First-principles data

According to DFT-PBE, rhombohedral GeTe has a bulk modulus B of 32 GPa. In experiments on GeTe (R3m), the bulk modulus is 35 GPa (synchrotron powder XRD in a diamond anvil cell).

At the LAK level, bcc K shows a bulk modulus B of 4 GPa. In the lab, it shows a bulk modulus of 3.1 GPa (293 K).